First-principles data

tetragonal Pt in I4/mmm, #139 by DFT-PBEsol → volume 15.2 Å³/atom; vs lab value: Pt (Fm-3m): volume = 15.08 Å³/atom (diffraction)
monoclinic Si3Ge5 in Cm, #8 by Tersoff (force field) → volume 21.6 Å³/atom